DFT results

[DFT (r2SCAN)] Mg5S3SeTe (Imm2), at 0.5 GPa: mean atomic volume = 25.1 Å^3/atom
[DFT (PBEsol)] Al3Hf3PtSi2 (P-62m): bulk modulus B0 = 147 GPa
[DFT (r2SCAN)] MgNSc2 (R-3m): lowest zone-center optical phonon frequency (negative if imaginary) = 113.8 cm-1, e-ph resistivity at 300 K (I ∥ ab) = 27.81 micro-ohm cm, c-axis electron-phonon resistivity at 300 K = 77.24 micro-ohm cm, electron-phonon interaction constant lambda = 0.328, mean free path le of conduction electrons at 300 K = 5.888 nm
[SCAN] CdCs2K2P2 (R-3m): conduction-band effective mass = 0.32 mₑ
[MACE-MPA-0 (machine-learned potential)] Ca2O6RuZn (I4/m): lowest zone-center optical phonon frequency (negative if imaginary) = -137.6 cm-1
[DFT (PBEsol)] chromium(IV) oxide (Pa-3): mean atomic volume = 8.5 Å^3/atom [experimental value: CrO2 (P42/mnm): volume = 9.50 Å³/atom (diffraction)]
[SG4] CdOSZn (Cc): mh* (harmonic average over directions) = 0.240 mₑ, highest Γ-point phonon frequency of the simulation cell = 473.9 cm-1
[DFT (PBEsol)] Si6Ta2W (C222): density of states within about 0.2 eV of the Fermi energy = 0.295 states/eV per atom, isotropic shear modulus μ (Hill approximation) = 156.2 GPa, Young's modulus (Voigt–Reuss–Hill average) = 374.7 GPa, Poisson's ratio (Voigt–Reuss–Hill average) = 0.200, polycrystalline longitudinal sound velocity = 6.640 km/s, transverse sound velocity vt of the polycrystalline aggregate = 4.068 km/s
[DFT (PBEsol)] barium iron tantalate (Fm-3m) (remark: not the ground state): maximum local spin moment = 3.911 μ_B
[DFT (PBEsol)] Th4N4ClF3 (Cm): calculated Eg = 2.11 eV
[OFR2] Fe2MnNi (I4/mmm) (remark: doubtful): net magnetization = 0.48 Bohr magnetons per atom
[DFT (r2SCAN)] CdMg2S4Zn (Cm): conduction-band effective mass = 0.23 mₑ
[hybrid DFT (HSE06)] ordered Ga0.8Al0.2P (I-4): calculated Eg = 2.29 eV
[DFT (PBEsol)] IrPb (P63/mmc): mean atomic volume = 20.7 Å^3/atom [experimental value: volume = 19.21 Å³/atom (diffraction)]
[hybrid DFT (HSE06)] tellurium (P3121): mean atomic volume = 36.2 Å^3/atom [experimental value: volume = 33.99 Å³/atom (diffraction)]
[rSCAN] AgCuF6 (R-3) (remark: doubtful: the run may have ended in a false, metastable or unconverged electronic or spin state): maximum local spin moment = 0.007 μ_B
[DFT (r2SCAN)] YCuIn5 (P4/mmm): mean atomic volume = 23.1 Å^3/atom
[PBEsol+DMFT] anti-CdI2-type dititanium monoxide: max. long-lived d moment (PM state) = 0.080 μ_B, max. instantaneous d moment = 1.575 μ_B, quasiparticle mass enhancement 1/Z = 1.221
[HSE06+D3] rhombohedral dibismuth tritelluride, -2.4% uniaxial strain along [1-100]: calculated Eg = 0.88 eV [experimental value: unstrained Bi2Te3 (R-3m): band gap = 0.15 eV (0 K)]
[DFT (PBEsol)] Ba2IrAgC (P4/mmm): mean atomic volume = 25.6 Å^3/atom
[DFT (PBEsol)] AlInO6SnSr (R3): lowest zone-center optical phonon frequency (negative if imaginary) = 129.3 cm-1, mean clamped-ion dielectric constant = 4.305, zero-frequency electronic refractive index (directional average) = 2.075, linear birefringence (e-ray index minus o-ray index) = -0.017
[r²SCAN+D3(BJ)-ATM] Br3CsPd (C2/m): lowest zone-center optical phonon frequency (negative if imaginary) = 23.99 cm-1, mean clamped-ion dielectric constant = 3.709, zero-frequency electronic refractive index (directional average) = 1.926
[SCAN+rVV10] TiZn2 (P-62m), on the lattice of ScZn2 (remark: doubtful: the average over energy may be far from the value at the Fermi level itself, and can even change the other way): density of states within about 0.2 eV of the Fermi energy = 0.648 states/eV per atom
[hybrid DFT (HSE06)] Ag5BiF8 (C2/m), on the lattice of Ag5InF8: calculated minimum direct energy gap = 3.203 eV